{"formula": "Li2MoO3(TeO3)", "sg": "P21/c", "xc": "HSE06+D3", "formation enthalpy [eV atom⁻¹]": -1.81}
{"formula": "Cs2CdGe3Se8", "sg": "P212121, No. 19", "experiment": "band gap = 2.49 eV (orthorhombic)", "xc": "SCAN", "calculated E_gap [eV]": 1.82}
{"formula": "CaTe2O5", "sg": "P21/c, No. 14", "xc": "r2SCAN", "formation enthalpy [eV atom⁻¹]": -1.76}
{"formula": "polydymite (Ni3S4)", "experiment": "volume = 15.10 Å³/atom (diffraction)", "xc": "LAK", "average volume per atom [Å³ per atom]": 16.4}
{"formula": "GdMnO3", "sg": "Pnma, No. 62", "experiment": "a = 5.318, b = 5.866, c = 7.431 Å (orthorhombic distorted perovskite (Pbnm), single crystal, Pbnm setting, on the paper's own axes)", "xc": "vdW-DF2", "unit-cell parameter a [Å]": 6.133, "b-axis lattice constant [Å]": 7.518, "unit-cell edge length c [Å]": 5.442}
{"formula": "pyrite FeS2", "case": "with r2SCAN cell and atomic positions", "xc": "r2SCAN0", "calculated direct gap Eg^dir [eV]": 3.26}
{"formula": "K2WO4", "sg": "C2/m, No. 12", "xc": "vdW-DF3-opt2", "calculated E_gap [eV]": 4.53}
{"formula": "CsCl-type TiFe", "experiment": "volume = 13.18 Å³/atom (diffraction)", "xc": "revTPSS", "average volume per atom [Å³ per atom]": 12.5}
{"formula": "Eu2O2(SO4)", "sg": "C2/c", "experiment": "Debye temperature = 360 K (powder, calorimetric, common value for Y, La, Eu compounds, ±50 K)", "xc": "r2SCAN0", "Debye temperature (ΘD) [K]": 413}
{"formula": "dioptase (CuSiO3·H2O)", "experiment": "band gap = 3.8 eV (rhombohedral dioptase, hexahydrate, powder, 300 K, UV-VIS reflectance)", "xc": "vdW-DF-cx", "calculated E_gap [eV]": 0.74}
{"formula": "diamond-cubic Ge", "sg": "Fd-3m", "xc": "PBE0", "calculated direct gap Eg^dir [eV]": 1.30}
{"formula": "SrBi2Nb2O9", "sg": "Cmc21, No. 36", "xc": "r2SCAN+D3", "formation enthalpy [eV atom⁻¹]": -2.52}
{"formula": "YNiAl2", "sg": "Cmcm", "xc": "r2SCANh", "formation enthalpy [eV atom⁻¹]": -0.70}
{"formula": "AsI3", "sg": "R-3, No. 148", "xc": "HSE06+D3", "calculated direct gap Eg^dir [eV]": 2.84}
{"formula": "CoP3", "sg": "Im-3, No. 204", "experiment": "a = 7.702 Å (skutterudite, 298 K)", "xc": "HSEsol", "unit-cell parameter a [Å]": 7.602}
{"formula": "BaV2O6·H2O", "sg": "P212121, No. 19", "xc": "r2SCANh, Reuss's bound, as under hydrostatic pressure", "compression modulus [GPa]": 31}